DFT results

HSE06 hybrid DFT predicts that ordered Cu2ZrSe2.5S0.5 (space group #8) has a max. Γ phonon freq. (computed cell) of 290.2 cm-1 and a ΔE_mix vs. C2/m Cu2ZrS3 and C2/m Cu2ZrSe3 of 11.45 meV atom⁻¹. DFT (PBEsol) predicts that Al3 Ga1 In2 Sb6 (space group #156) (remark: without LO-TO splitting) has a top zone-centre optical mode of 317 cm-1. r2SCAN meta-GGA predicts that La2InFeO6 (space group R-3) (remark: not the ground state; without LO-TO splitting) has a top zone-centre optical mode of 662 cm-1. HSE06 hybrid DFT gives Cd2 Pb1 S1 Te2 (space group #156) a calculated bandgap of 1.04 eV. In experiments on Se3 Y2 (Fddd), the density is 5.13 g/cm³. HSE06+D3 gives Se3 Y2 (space group #166) a mass density of 4.792 g cm⁻³, a mean nearest-neighbor separation of 2.793 angstrom, a lattice parameter a of 4.126 angstrom, a lattice parameter c of 29.25 angstrom and an average of the 6 shortest interatomic distances from the Y site of 2.880 angstrom. HSE06 hybrid DFT gives As2 In3 Li1 Te2 (space group #115) a calculated minimum direct energy gap of 1.138 eV. r2SCAN meta-GGA gives Sn4PN7 (space group R3) an electron band mass of 0.43 mₑ. r2SCAN meta-GGA gives Ge3 Pb1 Si1 (space group #44) a longest Ge bond length in the first coordination shell of 2.679 angstrom. In experiments on WNi4 (I4/m), the volume is 11.67 Å³/atom (diffraction). BEEF-vdW gives WNi4 (space group I4/m) a cell volume per atom of 11.9 Å³/atom. MACE-MPA-0+D3(BJ) (machine-learned potential) gives Mg3PBrI2 (space group Pm) a ΔHf of -1.08 eV per atom. DFT (PBEsol) gives ordered Hf0.5Zr0.5B2 (space group #71) (on the lattice of HfTaB4) a room-temperature resistivity of 3.9 μΩ cm. DFT (PBEsol) predicts that Ga1 O1 Sc2 Ti1 (space group #123) has a ΔHf of -1.50 eV per atom. PBE0 gives ordered Cd0.8Zn0.2S0.4Se0.6 (space group #44) a calculated bandgap of 2.39 eV. HSE06 hybrid DFT gives ordered Ge0.25Si0.75 (space group #10) (-1% biaxial strain in the (010) plane) a calculated bandgap of 0.70 eV. Experiment gives N1 Ti1 (Fm-3m) a resistivity of 25 μΩ cm (rock-salt). DFT (PBEsol) gives N1 Ti1 a room-temperature resistivity of 14.1 μΩ cm. HSE06 hybrid DFT predicts that Mg4 S4 Se1 Te1 Zn2 (space group #8) (+1.5% shear strain between [001] and [010]) (remark: without LO-TO splitting) has a top zone-centre optical mode of 349 cm-1.